Calculated properties

Compound & Symmetry & Case & Functional & Remark & Result & observed \\
\hline
Sr3AlO & Pm-3m & chlorine replacing oxygen, 1 in 8 & TASK & - & electronic density of states near the Fermi level (within about 0.4 eV) 0.561 states/eV per atom & - \\
NaInSi2O6 & C2/c & - & HSE06 hybrid DFT & - & average volume per atom 11.7 Å³/atom & volume = 11.59 Å³/atom (diffraction) \\
Pb2AsI & R3m & neutral iodine vacancy defect, 28-atom cell & r2SCAN meta-GGA & - & average outward relaxation of the first-neighbor shell around the defect -0.067 Å; maximum host-atom displacement 0.194 Å & - \\
(11-20) Ru5Co2 surface & R-3m & 6.6 Å film & DFT (PBEsol) & - & electronic density of states near the Fermi level (within about 0.2 eV) 1.229 states/eV per atom; near-E_F spin polarization -13.05 %; maximum site-projected spin moment 1.716 Bohr magnetons & - \\
Hf15B3C2N10 & Cm & far pair & HSE12s & doubtful: it includes the strain energy of another functional's geometry & energy change ΔE on forming the pair from isolated defects 0.039 eV & - \\
MgRh4In3 & I4/mmm & neutral indium-on-magnesium antisite defect, 32-atom cell & EV93 & - & electronic density of states near the Fermi level (within about 0.4 eV) 0.306 states/eV per atom & - \\
BaCrS2 & P4/nmm & iron replacing chromium, 1 in 8 & r2SCAN+rVV10 & - & net magnetic moment of the simulation cell (spin only) 0.000 Bohr magnetons; maximum site-projected spin moment 3.384 Bohr magnetons & - \\
(010) Sc3NiCu2 surface & Cmmm & 13.4 Å film & MACE-MPA-0 (machine-learned potential) & - & surface energy per unit area 1.15 J m⁻² & - \\
germanium phosphide & R-3m & freestanding sheet, 2 layers & r2SCAN meta-GGA & - & calculated band gap 0.75 eV & bulk GeP (C2/m): band gap = 0.9 eV \\
beta-cadmium oxalate & - & phosphorus replacing carbon, 1 in 8 & WC & - & net magnetic moment of the simulation cell (spin only) 1 Bohr magnetons; maximum site-projected spin moment 0.318 Bohr magnetons & - \\
(0001) cobalt surface & P6/mmm & 6.4 Å film & PET-OMat-S (machine-learned potential) & - & surface energy per unit area 2.70 J m⁻² & Co (phase not stated): mean surface energy = 2.282 J/m² (high temperature, printed temperature unit doubtful) \\
RaMnN3 & Cmcm & neutral manganese interstitial, 30-atom cell, from the pure elements & r2SCAN meta-GGA & doubtful: it includes the strain energy of another functional's geometry & E_form 3.10 eV & - \\
HgSb13Se7Te14 & R3 & - & rVV10 & - & calculated HOMO-LUMO gap 0.000 eV & - \\
Ti2FeCoSb2 & I-42d & - & r2SCAN meta-GGA & - & electronic density of states near the Fermi level (within about 0.4 eV) 0.356 states/eV per atom; near-E_F spin polarization -72.89 %; maximum site-projected spin moment 1.839 Bohr magnetons & - \\
Ti3MoCo2Si2Ge & Pm & - & BEEF-vdW & - & calculated band gap 0.00 eV & - \\
Sc6As2PSb2Bi & C2/m & - & rMS-RPBEl & doubtful: it includes the strain energy of another functional's geometry & ΔH_f -1.15 eV per atom & - \\
CaIrAu & Imma & - & DFT (PBEsol) & - & electronic density of states near the Fermi level (within about 0.4 eV) 0.651 states/eV per atom; shear modulus (VRH average) 54.91 GPa; Young's modulus E in the Hill approximation 145.3 GPa; ν (Hill average) 0.324; v_L (polycrystal) 4.086 km s⁻¹; transverse wave speed c_T in a polycrystalline solid 2.087 km s⁻¹ & - \\
Co3Ni2AgAl15 & Cm & - & MACE-MPA-0 (machine-learned potential) & - & average volume per atom 14.5 Å³/atom & - \\
Mg3Au2Zn & P4/mmm & - & HSE06 hybrid DFT & - & electronic density of states near the Fermi level (within about 0.4 eV) 0.244 states/eV per atom & - \\
PdNiIn3 & P-3m1 & - & PET-OMat-S (machine-learned potential) & - & elastic modulus C44 40.27 GPa; ν (Hill average) 0.315; v_L (polycrystal) 3.974 km s⁻¹; transverse wave speed c_T in a polycrystalline solid 2.064 km s⁻¹; Debye characteristic temperature from elastic data 255.4 K & - \\
2H-NbSe2 & P63/mmc & I substituting for Se, 1 in 16 & GFN1-xTB (tight binding) & doubtful: it relaxed to a cell whose proportions differ from the given one's by over 8% & electronic density of states near the Fermi level (within about 0.4 eV) 0.962 states/eV per atom & - \\
ScZrTe & P4/nmm & (001) surface, 7.9 Å film & mBEEF & - & vacuum work function 2.89 eV & - \\
Fe3Te4 & R-3 & - & HSE06 hybrid DFT & doubtful: the cells may be in different spin or electronic states, so their differences needn't come from the stated change & maximum site-projected spin moment 2.981 Bohr magnetons & - \\
Tl2Pb2Se3 & P-1 & mercury replacing thallium, 1 in 8 & rev-vdW-DF2 & - & calculated HOMO-LUMO gap 0.000 eV & - \\
Cs4CaF5 & I4/m & (001) surface, 4.5 Å film & HSEsol & doubtful: it includes the strain energy of another functional's geometry & surface energy per unit area 0.18 J m⁻² & - \\
Nb4AlSiC2 & P-6m2 & Ge substituting for Si, 1 in 4 & r2SCAN meta-GGA & - & lattice parameter along the a axis 3.163 Å; unit cell dimension c 13.19 Å; average of the 6 shortest interatomic distances from the doping site 2.688 Å; relative change in mean atomic volume 0.380 % & - \\
(001) NiCr2S4 surface & C2/m & 15.4 Å film & MACE-MPA-0 (machine-learned potential) & - & surface energy per unit area 1.11 J m⁻² & - \\
(010) Cd3SSeTe surface & Cc & 11.3 Å film & r2SCAN+D4 & - & surface energy per unit area 0.39 J m⁻² & - \\
Y5Sc3P8 & R-3m & - & PET-OMAD-S (machine-learned potential) & - & average volume per atom 20.6 Å³/atom & - \\
Sc2NiAg & P4/mmm & - & r2SCAN+rVV10 & - & electronic density of states near the Fermi level (within about 0.4 eV) 0.709 states/eV per atom & - \\
W4PtCuAl10 & I4/mmm & Fe substituting for Al (next to 8 Al and 4 W), 10% Fe & r2SCAN meta-GGA & - & lattice parameter along the a axis 5.376 Å; unit cell dimension c 16.26 Å; average of the 12 shortest interatomic distances from the doping site 2.758 Å; relative change in mean atomic volume -0.766 % & - \\
famatinite-type Cu3SbSe4 & - & - & HSE06 hybrid DFT & doubtful: the result may owe much to the strain of another method's geometry & calculated band gap 0.00 eV & band gap = 0.31 eV (300 K, reported gaps scatter widely, probably defects, absorption) \\